Simulation summary

Ga2Al4O9 (P-3c1) / r²SCAN / formation energy per atom -2.89 eV atom⁻¹
Ir2B (P4_2/mnm) / r²SCAN / formation energy per atom 0.13 eV atom⁻¹
MgIr2Sn2 (P-3m1) / r²SCAN / formation energy per atom -0.35 eV atom⁻¹
WO2 (tungsten dioxide) (P6_3/mmc) / r2SCAN+U / formation energy per atom -1.82 eV atom⁻¹; vs measured: WO2 (P21/c): formation enthalpy -589.5 kJ/mol, or -2.037 eV/atom (298.15 K)
CuGaGe2P4 (Pmm2) / r2SCAN+rVV10 / formation energy per atom -0.20 eV atom⁻¹
delafossite CuTaN2 (R-3m) / r2SCAN+rVV10 / formation energy per atom -0.74 eV atom⁻¹
Sc4Ga4Ti7GeNb4Sb4O48 (Cm) / r²SCAN / formation energy per atom -2.74 eV atom⁻¹
MnGeO4 (P2/c) / r²SCAN / formation energy per atom -1.88 eV atom⁻¹
Lu2MgTiO6 (P21/c) / r²SCAN / formation energy per atom -3.56 eV atom⁻¹
TiGe7O16 (Cmmm) / HSE06 / formation energy per atom -1.87 eV atom⁻¹
Al2WSiON4 (P3m1) / r²SCAN / formation energy per atom -1.53 eV atom⁻¹
CdTiO3 (cadmium titanate) (R3c) / r2SCANh / formation energy per atom -2.54 eV atom⁻¹; vs measured: CdTiO3 (hexagonal, R-3): formation enthalpy -1186.6 kJ/mol, or -2.4597 eV/atom (298 K)
Cu3Al (I4/mmm) / PBEsol / formation energy per atom -0.20 eV atom⁻¹; vs measured: Cu3Al (phase not stated): formation enthalpy -16.8 kcal/mol (298 K)
K2Sn6Si2B19N19(PF6)F21 (P3) / HSE06 / formation energy per atom -1.99 eV atom⁻¹
Ba2NbO4 (I4/mmm) / r²SCAN / formation energy per atom -3.02 eV atom⁻¹
NdAsO3 (P2_1/m) / r2SCAN+rVV10 / formation energy per atom -2.67 eV atom⁻¹
Cs3InSb2 (P-1) / r2SCAN+rVV10 / formation energy per atom -0.61 eV atom⁻¹
Mg12HfV4O18 (P2/m) / r2SCANh / formation energy per atom -2.92 eV atom⁻¹
SrSn2Sb2 (R-3m) / r²SCAN / formation energy per atom -0.50 eV atom⁻¹
wurtzite InSb (P63mc) / r2SCAN+rVV10 / formation energy per atom -0.19 eV atom⁻¹; vs measured: InSb (zincblende, F-43m): formation enthalpy -30.5 kJ/mol (300 K)
Ta2FeNi4 (C2/m) / r²SCAN / formation energy per atom -0.22 eV atom⁻¹
RaAu (Cmcm) / r²SCAN / formation energy per atom -0.70 eV atom⁻¹
FeF2 (iron(II) fluoride) (Pa-3) / r²SCAN / formation energy per atom -2.34 eV atom⁻¹; vs measured: FeF2 (P42/mnm): formation enthalpy -715 kJ/mol (powder, 298.15 K, solid-electrolyte EMF at 897-1098 K)
AlVO4 (P-1) / r²SCAN / formation energy per atom -2.86 eV atom⁻¹
Au2TlSb (P-6m2) / r²SCAN / formation energy per atom -0.03 eV atom⁻¹
CdI2-type tin diselenide / vdW-DF-cx / formation energy per atom -0.34 eV atom⁻¹; vs measured: formation enthalpy -124.7 kJ/mol (298 K)
Ag8TlSe (Cmcm) / r2SCAN+rVV10 / formation energy per atom -0.08 eV atom⁻¹
BaZnSnBi (I4/mmm) / r2SCAN+rVV10 / formation energy per atom -0.49 eV atom⁻¹
TiOTe (P2_13) / r2SCAN+U / formation energy per atom -1.58 eV atom⁻¹
La6PoO12 (R-3) / r²SCAN / formation energy per atom -3.19 eV atom⁻¹
BaSr3Hf4Ge4O20 (P2) / r²SCAN / formation energy per atom -3.01 eV atom⁻¹
HfNbBi2 (P21/m) / r2SCAN+D4 / formation energy per atom -0.18 eV atom⁻¹